Task: estimate the GFN1-xTB (tight binding) result for HfSi₅N₈ [I4̄].
Answer: V/N 11.0 Å^3/atom

Q: What does PET-MAD-S 1.6 (machine-learned potential) give for SnPb [F222] (+0.5% biaxial strain parallel to (100))?
A: The V/N is 30.4 Å^3/atom.

Task: estimate the rVV10 result for SnSi₃C₂Ge₂ [P3m1].
Answer: V/N 16.7 Å^3/atom

Q: What does PBE give for dinickel germanide [P6₃/mmc] (+2% biaxial strain parallel to (0001))?
A: The V/N is 12.2 Å^3/atom.

Task: estimate the PET-OMAD-S (machine-learned potential) result for Zn₃Mg₂O₅ [Immm] (under 4 GPa pressure).
Answer: V/N 10.3 Å^3/atom

Task: estimate the PBE result for Ba2GaSbO6 [P4/mmm].
Answer: V/N 13.8 Å^3/atom

In the lab, CuS (P63/mmc) shows a volume of 16.97 Å³/atom (diffraction).
Task: estimate the PET-MAD-S 1.6 (machine-learned potential) result for copper monosulfide [P6₃mc].
Answer: V/N 17.3 Å^3/atom

In the lab, TiYO3 (Pnma) shows a volume of 11.47 Å³/atom (127 K, diffraction).
Task: estimate the PBEsol result for TiYO₃ [Pm3̄m].
Answer: V/N 11.3 Å^3/atom

Q: What does r²SCAN+rVV10 give for Hg₂STe [P4̄m2] (uniaxial strain ε = +0.5% along [001])?
A: The V/N is 30.2 Å^3/atom.

Q: What does r2SCAN give for NiFe₄ [R3̄m] (under 6 GPa pressure) (remark: doubtful)?
A: The V/N is 11.4 Å^3/atom.

Q: What does PET-OMat-S (machine-learned potential) give for MoTiHfN₃ [P3m1] (-4.5% biaxial strain parallel to (112̄0))?
A: The V/N is 10.1 Å^3/atom.

As measured, GaP (F-43m) has a volume of 20.24 Å³/atom (diffraction).
Task: estimate the rVV10 result for gallium(III) phosphide [P6₃/mmc].
Answer: V/N 25.3 Å^3/atom

Task: estimate the PBEsol result for Pb₂SeTe [R3̄m].
Answer: V/N 30.6 Å^3/atom

Task: estimate the PBE result for TiWAg2S4 [P3m1] (at 1 GPa).
Answer: V/N 17.9 Å^3/atom

Task: estimate the PBE result for CuCo2AlO4 [C2/m] (+2% biaxial strain in the (001) plane).
Answer: V/N 10.5 Å^3/atom

Task: estimate the PBE result for MgHg5S6 [Cm].
Answer: V/N 26.2 Å^3/atom

Task: estimate the SevenNet-0 (machine-learned potential) result for Co3NiCu [R3m].
Answer: V/N 11.1 Å^3/atom

Q: What does PBEsol give for ScFeLa₂O₆ [P4/mmm] (under 10 GPa pressure)?
A: The V/N is 11.4 Å^3/atom.

In the lab, K (Im-3m) shows a volume of 75.62 Å³/atom (diffraction).
Task: estimate the PBEsol result for K [Im-3m] (remark: doubtful).
Answer: V/N 70.7 Å^3/atom

Q: What does PBE give for Ni₉PtFe₂ [P4/mmm] (uniaxial strain ε = +1% along [100])?
A: The V/N is 11.5 Å^3/atom.

Task: estimate the PBEsol result for Ga₃Mg₃K₂ [R3m].
Answer: V/N 22.9 Å^3/atom

Task: estimate the PET-MAD-S 1.6 (machine-learned potential) result for AlGaAsSb [R3m] (-2% biaxial strain parallel to (101̄0)).
Answer: V/N 25.2 Å^3/atom

Q: What does GFN1-xTB (tight binding) give for Sn₃Si [P3m1] (uniaxial strain ε = -1.5% along [0001])?
A: The V/N is 30.5 Å^3/atom.

Q: What does PET-MAD-S 1.6+D3(BJ) (machine-learned potential) give for InSc₄N₅ [R3̄m]?
A: The V/N is 11.4 Å^3/atom.